[HSE06@PBE] zinc-blende CdSe (space group F-43m), (110) surface, 8.6 Å film: calculated bandgap = 2.15 eV; vs experimental value: bulk CdSe (sphalerite, F-43m): band gap = 1.7 eV (300 K, direct)
[HSE06] GeSeSnTe (space group R3m): calculated bandgap = 0.37 eV
[LDA] Ge2HfSi2Ti (space group F222), (110) surface, 6.5 Å film: calculated bandgap = 0.00 eV
[HSE06] InN3ScY (space group Imm2), (010) surface, 9.5 Å film: calculated bandgap = 2.40 eV
[WC] Ag3Sn, (100) thin film, about 7 Å thick, with Pd for the outermost Ag: calculated bandgap = 0.00 eV
[PBE] palladium monogermanide, (001) thin film, about 10 Å thick, with Si for the outermost Ge: calculated bandgap = 0.00 eV
[LDA] WMoN2 (space group Pnnm), (100) surface, 9.8 Å film: calculated bandgap = 0.00 eV
[HSE06@PBE] N8TeWZn6 (space group Pm): calculated bandgap = 2.52 eV
[optB88-vdW] AgI6LiRe (space group R3): calculated bandgap = 0.18 eV
[WC] Al5GaN6 (space group P31m): calculated bandgap = 3.84 eV
[LDA] BN (space group P-6m2), sheet, 3 layers: calculated bandgap = 4.27 eV; vs experimental value: BN (P-6m2): optical gap = 6.15 eV (nanostructure, 1 layer, 4 K, deep-UV reflectance contrast)
[HSE06] B2Te5 (space group I4/m): calculated bandgap = 1.29 eV
[PBEsol+D3] SnSSe (space group P63mc), sheet, 2 layers: calculated bandgap = 0.80 eV; vs experimental value: SnSSe (alloy, P-3m1): band gap = 1.59 eV (nanostructure, diffuse reflectance)
[HSE06@PBE] alpha-germanium(II) selenide (space group Pnma), nanosheet, 2 layers: calculated bandgap = 1.50 eV; vs experimental value: GeSe (Pnma): band gap = 1.26 eV (nanostructure, 4 layers, diffuse reflectance)
[GLLB-SC] beta-gallium monosulfide (space group P63/mmc), nanosheet, 2 layers: calculated bandgap = 3.33 eV; vs experimental value: GaS (beta-GaS, hexagonal layered, P63/mmc): band gap = 2.44 eV (few layers, 10.3 nm, spectroscopic imaging ellipsometry)
[r2SCAN] Si2TiW (space group P-6m2), (010) surface, 4.5 Å film: calculated bandgap = 0.00 eV